Calculated properties

1. PdNi2Ga in P4/mmm: BLYP V/N 13.5 A^3/atom
2. orthorhombic CaYbCo$_4$Ge$_4$ in Cmmm: DFT (PBEsol) (remark: doubtful: it relaxed to a cell whose proportions differ from the given one's by over 8%) V/N 15.4 A^3/atom
3. hexagonal Rb$_2$AgAuSe$_2$ in P$\bar{6}$m2: PET-MAD-S 1.6+D3(BJ) (machine-learned potential) formation energy from the elements -0.78 eV/atom
4. rhombohedral BaTiO3 in R3m, +1% uniaxial strain along [11-20]: r2SCAN meta-GGA V/N 13.0 A^3/atom [expt.: unstrained BaTiO3 (R3m): volume 12.84 Å³/atom (diffraction)]
5. Ba2Al3Si in P-6m2, on the lattice of Ba2Ga3Si: r2SCAN meta-GGA ⟨d$_{NN}$⟩ 2.859 Å, mean bond length between the Al site and its 3 nearest neighbours 2.498 Å
6. rhombohedral ordered Mg$_{0.4}$Cd$_{0.6}$Te in R3m: r2SCAN meta-GGA a-axis lattice constant 4.615 Å, lattice parameter c 56.37 Å, mass density 4.905 g/cm^3, ⟨d$_{NN}$⟩ 2.816 Å
7. cubic FeV in Pm$\bar{3}$m, -1% biaxial strain in the (001) plane: PET-OMat-S (machine-learned potential) lowest zone-center optical phonon frequency (negative if imaginary) 206.4 cm^-1
8. orthorhombic SrAu$_2$GaSn in Imm2: optB88-vdW density of states N(E) averaged over approximately E$_F$ ± 0.2 eV 0.474 states/eV per atom
9. hexagonal Sn$_2$CGe in P6$_3$mc, -1.2% biaxial strain in the (10-10) plane: DFT (PBEsol) lowest zone-center optical phonon frequency (negative if imaginary) 33.16 cm^-1
10. Au3PSe4 in I-42m: r2SCAN meta-GGA (remark: without LO-TO splitting) ω$_{max}$(Γ) 327 cm^-1
11. monoclinic Sn$_2$TeSe$_4$S$_2$ in C2: HSE06 hybrid DFT theoretical smallest valence-to-conduction band gap at the same k-point 1.726 eV
12. monoclinic SrCaPtAu in C2: DFT (PBEsol) density of states N(E) averaged over approximately E$_F$ ± 0.4 eV 0.378 states/eV per atom